Simulation summary

- ScGeSbSe4 (R3m): rVV10 compression modulus 39 GPa
- HfGaAl2 (P4/mmm): PET-OMat-S (machine-learned potential) compression modulus 96 GPa
- PdPt3Zn4 (P4/mmm): PET-OMAD-S (machine-learned potential) compression modulus 177 GPa
- BaMgCu2V2O8 (P-3): PET-OMAD-S (machine-learned potential) compression modulus 108 GPa
- AgZn2InSe4 (I-42m): PET-MAD-S 1.6 (machine-learned potential) compression modulus 55 GPa
- AuAgSn (F-43m): DFT-LDA compression modulus 102 GPa
- CaZn2Cu4 (I4/mmm): PET-OMAD-S (machine-learned potential) compression modulus 93 GPa
- Be2CdSe3 (Cc): DFT (PBEsol) compression modulus 68 GPa
- Ga2AlBN4 (P3m1): PET-OMat-S (machine-learned potential) compression modulus 199 GPa
- RuPt (P4/nmm): r2SCAN meta-GGA compression modulus 298 GPa
- Co4NiAu (P4/mmm): r2SCAN meta-GGA compression modulus 188 GPa
- Ta4Ni3 (P6/mmm): EAM (force field) compression modulus 146 GPa
- CrSnO4 (P2_13): DFT (PBEsol) compression modulus 30 GPa
- Cu3TaSeS2Te (Cm): PET-OMat-S (machine-learned potential) compression modulus 36 GPa
- LiYAl4 (P-3m1): PET-OMat-S (machine-learned potential) compression modulus 64 GPa
- Cd3HgS2Te2 (R3m): DFT (PBEsol) compression modulus 48 GPa
- RbKSe5 (Cm): DFT (PBEsol) compression modulus 20 GPa
- Cs2RbZn3H9 (R-3m): DFT (PBEsol) compression modulus 34 GPa
- Hf2PbGeO8 (Cmmm): PET-MAD-S 1.6 (machine-learned potential) compression modulus 206 GPa
- Al2PNbO8 (Cmmm): SevenNet-l3i5 (machine-learned potential) compression modulus 205 GPa
- Sr2SeI2 (P-3m1): vdW-DF2 compression modulus 17 GPa
- Sc6Co3In2Ga (Cmmm): r2SCAN meta-GGA (remark: doubtful) compression modulus 87 GPa
- Zr7Cr (Cmmm): DFT (PBEsol) compression modulus 101 GPa
- BaSeO3 (P21/m): PET-OMAD-S (machine-learned potential) compression modulus 46 GPa
- MoIr5 (Cmmm): MACE-MPA-0 (machine-learned potential) compression modulus 371 GPa
- Li5AuCu4 (Cmmm): DFT (PBEsol) compression modulus 55 GPa
- TaW2VP4 (P-6m2): PET-OMat-S (machine-learned potential) compression modulus 203 GPa
- Ti6Ga2O (Fm-3m): DFT (PBEsol) compression modulus 148 GPa
- otavite (cadmium(II) carbonate): PET-OMAD-S (machine-learned potential) compression modulus 100 GPa [measured: bulk modulus = 98 GPa (powder, 295 K, X-ray P-V data to 7.3 GPa)]
- Nb2PtPd (P4/mmm): HSE06 hybrid DFT compression modulus 233 GPa
- CuSbN2 (I-42d): GAM compression modulus 103 GPa
- Hg4MgZnSeTe5 (Cm): SevenNet-l3i5 (machine-learned potential) compression modulus 36 GPa